First-principles data

ordered Ta$_{0.5}$Nb$_{0.5}$P (Imm2) by MACE-MPA-0 (machine-learned potential) -> volume per atom 15 Å3/atom
In$_2$GaAlS$_6$ (P$\bar{6}$m2) by PBEsol -> volume per atom 21 Å3/atom
Mg$_3$Zn$_3$S$_4$Se$_2$ (Cm) by PBEsol -> volume per atom 19 Å3/atom
fluorite hafnia by PBE+rVV10L -> volume per atom 11 Å3/atom; vs measured: volume = 11.15 Å³/atom (diffraction)